According to r²SCAN, a neutral Ta-on-W antisite in TaWSi4 [Cmmm] (36-atom cell) has an avg. 1NN radial relaxation around the defect (+ outward, − inward) of 0.020 Å and a max. displacement of host atoms of 0.024 Å.
According to HSE06@PBE, the (10-10) surface of 2H-SiC [P63mc] (8.0 Å film, hydrogen-capped) has a calculated lowest direct bandgap of 4.226 eV. When bulk SiC (cubic, F-43m) is measured, the smallest direct gap is 6.0 eV (300 K).
According to PBEsol, AlIn₃Sb₄ (aluminum indium antimonide) [P4̄3m] has a volume of 33.2 Å^3/atom.
At the rigid-ion Morse (force field) level, cubic BaZrO3 [Pm-3m] shows a G_H of 104.3 GPa, a Hill Young's modulus E_H of 262.3 GPa, an elastic stiffness constant C11 of 375.9 GPa, an elastic stiffness constant C12 of 82.82 GPa, an elastic stiffness constant C44 of 82.81 GPa and a Poisson's ratio ν_H in the Hill approximation of 0.258. When BaZrO3 (Pm-3m) is measured, the shear modulus is 103 GPa, the Young's modulus is 243 GPa and the Poisson's ratio is 0.31.
According to PBEsol, the (010) face of Au-Cu-Sn compound AuCu₃Sn₄ [C2/m] (t_film = 8.4 Å) has a vacuum work function of 4.57 eV.
At the r2SCAN+D3(BJ) level, WSSe [P3m1] shows a volume of 19.2 Å^3/atom.
At the PBEsol level, the Ta-Ru-Al compound TaRu₂Al [P4/mmm] shows a mean density of states in a window of roughly ±0.4 eV centred on E_F of 0.261 states/eV per atom.
At the PBE level, zircon (ZrSiO₄) shows a volume of 11.2 Å^3/atom. In experiments on it, the volume is 10.88 Å³/atom (diffraction).
At the rVV10+SOC level, rocksalt PbSe [Fm3̄m] shows a bulk modulus B_0 of 48 GPa. Measurements on it find a bulk modulus of 47.7 GPa (cubic, from single-crystal elastic constants).
According to LDA, the (112̄0) face of Pd-Ni-Al compound PdNiAl₃ [P3m1] (t_film = 4.1 Å) has a vacuum work function of 4.84 eV.
According to vdW-DF-cx, Sc_Nb in NbWS₄ (niobium tungsten sulfide) [P6̄m2] (on 1 of 4 sublattice sites) (remark: doubtful: the average over energy may be far from the value at the Fermi level itself, and can even change the other way) has a mean density of states in a window of roughly ±0.4 eV centred on E_F of 0.276 states/eV per atom.
At the PBEsol level, Zr5C2N3 [C2/m] shows a mean density of states in a window of roughly ±0.2 eV centred on E_F of 0.275 states/eV per atom.
At the PBEsol level, neutral S_W in a sheet of WS₂ (tungsten sulfide) (supercell size: 36 atoms) shows an E_vac − E_VBM of 5.30 eV.
At the SevenNet-l3i5 (machine-learned potential) level, the (111) surface of Co [Fm-3m] (6.1 Å film) shows a surface energy per unit area of 2.14 J/m². In experiments on Co (Fm-3m), the mean surface energy is 1.95 J/m² (solid at melting point).
According to PBE+D3(BJ), a sheet of HfSTe [C2/m] (1 layer) has a ⟨d_NN⟩ of 2.654 Å, an out-of-plane distance between the outermost atoms of 3.836 Å, an a-axis length of 3.695 Å and a cell length b of 6.497 Å.
According to PBE+D3, the (0001) face of Ag [R3̄m] (t_film = 4.7 Å) (remark: doubtful) has a mean density of states in a window of roughly ±0.2 eV centred on E_F of 0.298 states/eV per atom.
According to PBEsol, Ca_Sr in Sr-Al compound SrAl₄ [I4/mmm] (on 1 of 5 sublattice sites) (remark: doubtful: it includes the strain energy of another functional's geometry) has a ΔE_sub of 0.33 eV.
According to PBEsol, W_Ti in ZrTiH₂ (zirconium titanium hydride) [Pmmm] (on 1 of 8 sublattice sites) has an a-axis length of 2.990 Å, a cell length b of 3.073 Å, a lattice parameter c of 4.834 Å, a mean dopant–neighbour distance over the 4 closest atoms of 1.837 Å and a relative variation of the volume per atom of -0.852 %.
According to MACE-MPA-0 (machine-learned potential), Al₄As₃P [P4̄3m] has a bulk modulus B_0 of 89 GPa.
At the HSE06 level, neutral Li_Sn (site 1 of 2) in LiSbSn₂O₆ [R3] (supercell size: 30 atoms) shows a calculated largest energy gap near the Fermi level of 0.549 eV and a calculated energy of the lowest unoccupied state relative to the highest occupied state of 0.000 eV.
According to PBE, BaSrTi2O6 [Fm-3m] (remark: doubtful: it includes the strain energy of another functional's geometry) has a mixing enthalpy with respect to I4/mcm SrTiO₃ and I4/mcm BaTiO₃ of 6.517 meV atom⁻¹.
At the PBE level, the (001) face of face-centered cubic Ru (t_film = 9.4 Å) (remark: doubtful: it includes the strain energy of another functional's geometry) shows a surface energy per unit area of 3.05 J/m².
According to PBE+D3(BJ), NbW3S4Te4 [R3m] (remark: doubtful) has a mean density of states in a window of roughly ±0.4 eV centred on E_F of 0.282 states/eV per atom.
According to PBEsol, B2 FeRh [Pm-3m] has a net magnetization of 2.12 μB/atom. Experimentally, FeRh (Pm-3m) has a saturation moment per atom of 1.85 μB (CsCl-type, polycrystal, 52.0 at.% Rh; high-temperature ferromagnetic phase, extrapolated to 0 K, magnetization).